Task: estimate the SevenNet-l3i5 (machine-learned potential) result for the (11-20) surface of Hf2N2S (P63/mmc) (5.3 Å film).
Answer: surface formation energy 1.13 J/m2

Q: What does DFT-PBE give for AlGaIn4As2P4 (Cm, #8)?
A: The E_f is -0.29 eV per atom.

Q: What does DFT-PBEsol give for a Ti2CN(11-20) slab (R-3m, #166) (4.5 Å thick film)?
A: The surface formation energy is 3.64 J/m2.

Q: What does r2SCAN+SOC give for a thin film exposing the (0001) face of TaSi2 (thickness of about 11 Å, with substitution of the outermost Ta by Nb)?
A: The density of states within about 0.2 eV of the Fermi energy is 0.665 states/eV per atom.

Task: estimate the MACE-MPA-0 (machine-learned potential) result for B4Ge (Cm).
Answer: Debye temperature from elastic constants 696.7 K

Task: estimate the DFT-PBE result for an ordered Mg0.5Cd0.25Zn0.25O(11-20) slab (P3m1, #156) (6.7 Å thick film).
Answer: EA 4.02 eV

Task: estimate the PET-OMAD-S (machine-learned potential) result for a ZrHfN(100) slab (Pmn21, #31) (6.5 Å thick film).
Answer: surface formation energy 2.28 J/m2

Task: estimate the DFT-PBE result for B2 MnPd.
Answer: a-axis lattice constant 3.107 angstrom
Experiment gives MnPd (Pm-3m) a = 3.15 Å (diffraction).

Q: What does PET-OMAD-S (machine-learned potential) give for a neutral Mo vacancy in HfMo2 (Fd-3m) (24-atom cell, Hf-rich)?
A: The ΔEf is 2.53 eV.

Q: What does MACE-MPA-0+D3(BJ) (machine-learned potential) give for a 2D sheet of ordered Sb2S1.5Te1.5 (Cm, #8) (number of layers: 3)?
A: The cleaving energy is 0.44 J/m2.

Q: What does DFT-PBEsol give for the (110) surface of FeCo3 (Pmmm) (6.0 Å film)?
A: The mean nearest-neighbour (NN) spacing is 2.425 angstrom, the slab thickness between the outermost nuclei is 4.087 angstrom and the minimum nearest-neighbour distance is 2.404 angstrom.

Task: estimate the DFT-PBE result for ordered ZnGe0.5Si0.5N2 (Pc, #7).
Answer: hole effective mass (harmonic mean over directions) 1.116 m_e

Task: estimate the DFT (LDA) result for the (11-20) surface of GeSi3C3Sn (R3m) (5.0 Å film) (remark: doubtful: it includes the strain energy of another functional's geometry).
Answer: surface formation energy 1.50 J/m2

Q: What does HSE06@PBE give for the (11-20) surface of AlBN2 (P3m1) (7.1 Å film)?
A: The valence band maximum below the vacuum level is 5.82 eV.

Q: What does DFT-PBEsol give for B6N3AsP2 (Cm, #8)?
A: The volume is 8.8 Å³/atom.

Q: What does WC give for NbTiC2 (P4/mmm, #123) (remark: doubtful: it includes the strain energy of another functional's geometry)?
A: The E_f is -0.82 eV per atom.